Computed values

GGA-PBEsol gives rhombohedral CdZn3S3Se [#160] (uniaxial strain ε = -1% along [0001]) a volume per atom of 21.2 Å³ per atom. rev-vdW-DF2 predicts that trigonal Pb2Si6C7Ge [#156] has a volume per atom of 13.9 Å³ per atom. SevenNet-0+D3(BJ) (machine-learned potential) gives rhombohedral YLuO3 [#167] a volume per atom of 13.8 Å³ per atom. GFN1-xTB (tight binding) predicts that Mo3ReS8 [P-6m2] (+0.8% biaxial strain in the (0001) plane) (remark: doubtful: it relaxed to a cell whose proportions differ from the given one's by over 8%) has a volume per atom of 18.0 Å³ per atom. SevenNet-l3i5 (machine-learned potential) gives trigonal HfZrTiN3 [#156] a volume per atom of 11.2 Å³ per atom. GGA-PBE gives cubic Mn3Pt20P6 [#225] a volume per atom of 15.5 Å³ per atom. r²SCAN predicts that monoclinic ordered CdSe0.8Te0.2 [#12] (at 0.5 GPa) has a volume per atom of 23.9 Å³ per atom. LDA predicts that GaAlN2 [P3m1] (-1% uniaxial strain along [0001]) has a volume per atom of 10.6 Å³ per atom. MACE-MPA-0 (machine-learned potential) gives rhombohedral NaCuClBr [#160] a volume per atom of 23.8 Å³ per atom. PET-MAD-S 1.6 (machine-learned potential) predicts that trigonal Al3NPAs [#156] has a volume per atom of 17.6 Å³ per atom. Experiment gives HfGeO4 (I41/a) a volume of 10.34 Å³/atom (diffraction). LDA predicts that HfGeO4 [I-4m2] has a volume per atom of 12.0 Å³ per atom. GGA-PBE predicts that Tl3ClBr2 [P-6m2] (-2.4% biaxial strain in the (0001) plane) has a volume per atom of 36.3 Å³ per atom. BLYP predicts that triclinic SnSiGe2O8 [#2] has a volume per atom of 10.3 Å³ per atom. GGA-PBEsol predicts that orthorhombic FeSb (iron monoantimonide) [#63] ((001) biaxial strain, ε = +0.5%) has a volume per atom of 16.9 Å³ per atom. GGA-PBEsol predicts that Zr3NbC4 [R-3m] (-2% biaxial strain in the (0001) plane) has a volume per atom of 11.9 Å³ per atom. GGA-PBEsol gives tetragonal ScGaAl2N4 [#111] a volume per atom of 11.6 Å³ per atom.